Calculated properties

We ran LDA on Ag4BrCl3 (space group Pm-3m) and found that its computed band gap is 0.28 eV. We ran r²SCAN on a (010) slab of scotlandite (lead sulphite) (slab thickness = 10.8 Å) and found that its mean distance to the nearest neighbour is 1.717 Å, its distance between the film's outermost nuclei is 10.30 Å and its shortest distance between two atoms is 1.489 Å. We ran PBE+D3(BJ) on a two-dimensional (2D) nanosheet of SnNbS<sub>2</sub>Se<sub>2</sub> (space group Cm, No. 8) (2-layer) and found that its work function is 5.50 eV. We ran HSE06 on Si substituting for B in AlBN2 (space group Pmc21) (1 in 16) and found that its computed widest gap near the Fermi level is 2.761 eV, its computed gap between filled and empty levels is 1.896 eV, its net spin moment of the cell is 1 μB and its largest spin moment on one atom is 0.074 μB. When a (100) slab of Ga<sub>3</sub>AsSb<sub>2</sub> (space group I-4m2, No. 119) (slab thickness = 6.3 Å) is calculated with HSE03, the ionization potential is 4.91 eV. When a neutral Ru vacancy in TiNbRu2 (space group P4/mmm) (32-atom cell, from the pure elements) is calculated with PBEsol, the formation energy is 1.35 eV. When BiY<sub>2</sub>O<sub>2</sub> (space group I4/mmm, No. 139) is calculated with PBE (remark: doubtful: it includes the strain energy of another functional's geometry), the formation energy is -2.70 eV/atom. When Zn substituting for P in a sheet of P (1 in 32) is calculated with r²SCAN, the substitution energy is 1.15 eV. When a (11-20) film of CdZn3S4 (about 8 Å thick (on the ordered crystal's own axes)) is calculated with PBE, the lattice constant a is 6.793 Å, the lattice constant b is 12.94 Å, the mean distance to the nearest neighbour is 2.323 Å and the height between the outermost atoms is 6.736 Å. When neutral antisite phosphorus on the arsenic sublattice (next to 4 In) in GaIn<sub>4</sub>P<sub>3</sub>As<sub>2</sub> (space group Cm, No. 8) (30 atoms per supercell, pure elements as reference) is calculated with PBEsol+D3(BJ) (remark: doubtful: it includes the strain energy of another functional's geometry), the formation energy is -0.02 eV. When a (11-20) slab of In<sub>2</sub>AsSb (space group P3m1, No. 156) (slab thickness = 6.7 Å) is calculated with PBE+D3(BJ), the computed band gap is 0.72 eV. Experiment gives InAs0.50Sb0.50 (alloy, zinc blende, F-43m) a band gap of 0.11 eV (film, 5 K, magneto-infrared transmission). When a (100) slab of PdRuGeSi (space group P2<sub>1</sub>, No. 4) (slab thickness = 4.8 Å) is calculated with r²SCAN (remark: doubtful: the cells may differ in a second way, such as a distortion that only some of them made, so their differences needn't come from the stated change), the mean distance to the nearest neighbour is 2.347 Å and the shortest distance between two atoms is 2.299 Å. We ran PBE on In<sub>2</sub>SeS (space group Pmn2<sub>1</sub>, No. 31) and found that its transverse speed of sound in a polycrystal is 1.685 km/s and its elastic Debye temperature is 183.7 K. When a (10-10) slab of δ′-niobium(III) nitride (space group P6<sub>3</sub>/mmc, No. 194) (slab thickness = 10.3 Å) is calculated with optB88-vdW, the density of states within about 0.2 eV of the Fermi level is 0.515 states/eV per atom. We ran r²SCAN on a substitutional carbon impurity at the nitrogen site in MnLi<sub>2</sub>N<sub>2</sub> (space group P-3m1, No. 164) (x_C = 4.17%) and found that its lattice constant a is 3.009 Å, its lattice constant c is 5.298 Å, its mean distance from the doped site to its 6 nearest neighbours is 2.008 Å and its change in volume per atom is 0.505 %. We ran PBE on a (001) slab of B1 hafnium(III) nitride (slab thickness = 11.3 Å) and found that its density of states within about 0.2 eV of the Fermi level is 0.330 states/eV per atom. When MgSrSe<sub>2</sub> (space group P4/mmm, No. 123) is calculated with PBEsol, the density is 4.357 g/cm³, the mean distance to the nearest neighbour is 2.952 Å, the mean distance from Mg to its 6 nearest neighbours is 2.952 Å and the mean distance from Sr to its 6 nearest neighbours is 2.952 Å. When a (100) slab of D022 tantalum trialuminide (slab thickness = 3.9 Å) is calculated with RPBE, the density of states within about 0.2 eV of the Fermi level is 1.009 states/eV per atom. We ran HSE06+D3(BJ) on the (010) surface of CdZn2SSe2 (space group Cm) (6.1 Å film) and found that its computed band gap is 2.83 eV. We ran PBEsol on neutral antisite aluminum on the indium sublattice (site 3 of 3) in Al<sub>2</sub>GaIn<sub>3</sub>N<sub>6</sub> (space group P3m1, No. 156) (36 atoms per supercell, pure elements as reference) and found that its formation energy is -3.31 eV. We ran HSE06@PBE on a (111) slab of lead difluoride (space group Fm-3m, No. 225) (slab thickness = 10.2 Å) and found that its ionization potential is 7.62 eV. When Hg<sub>2</sub>SeTe (space group P3m1, No. 156) is calculated with PBEsol, the formation energy is -0.16 eV/atom. We ran r²SCAN on Sr2TiSnO6 (space group P4/mmm) and found that its density is 5.714 g/cm³, its mean distance to the nearest neighbour is 2.138 Å, its lattice constant a is 5.638 Å, its lattice constant c is 4.002 Å and its mean distance from Sr to its 12 nearest neighbours is 2.823 Å. When a thin (0001)-oriented layer of Cd<sub>3</sub>Th (ca. 10 Å thick, outermost cadmium exchanged for silver) is calculated with PBEsol, the mean distance to the nearest neighbour is 2.933 Å, the height between the outermost atoms is 7.162 Å and the distance from a replaced site to the nearest atom of the rest of the film is 2.934 Å. When a substitutional hafnium impurity at the titanium site in titanium monosilicide (space group Cmmm, No. 65) (on 1 of 16 sublattice sites) is calculated with PBEsol, the substitution energy is 0.32 eV. When a two-dimensional (2D) nanosheet of BiSbTe<sub>3</sub> (space group C2/m, No. 12) (1L) is calculated with PBE+D3(BJ), the ionization potential is 5.11 eV. When a neutral Al vacancy in InAlN2 (space group R3m) (28-atom cell) is calculated with PBE, the mean outward shift of the defect site's first shell of neighbours is 0.386 Å and the largest shift of a host atom is 0.449 Å. When a (11-20) slab of Al<sub>2</sub>InAs<sub>3</sub> (space group P3m1, No. 156) (slab thickness = 4.2 Å) is calculated with HSE06@PBE, the computed band gap is 2.50 eV. When Al<sub>4</sub>SbAs<sub>3</sub> (space group P-43m, No. 215) is calculated with PBEsol (remark: doubtful), the static dielectric constant is 12.6. When cubic gallium monophosphide is calculated with PBEsol, the longitudinal speed of sound in a polycrystal is 6.114 km/s, the transverse speed of sound in a polycrystal is 3.574 km/s and the elastic Debye temperature is 434.1 K. Measurements on it find a longitudinal speed of sound of 6.33 km/s, a transverse speed of sound of 3.75 km/s and a Debye temperature of 450 K (zincblende, 0 K). We ran LDA+U on Cs2NaFeF6 (space group Fm-3m) and found that its magnetic moment is 0.50 μB/atom. We ran PET-OMat-S (machine-learned potential) on the (001) surface of diamond-cubic Ge (space group Fd-3m) (5.7 Å film, hydrogen-capped) and found that its surface energy relative to the bulk and H2 molecules is 0.465 J/m².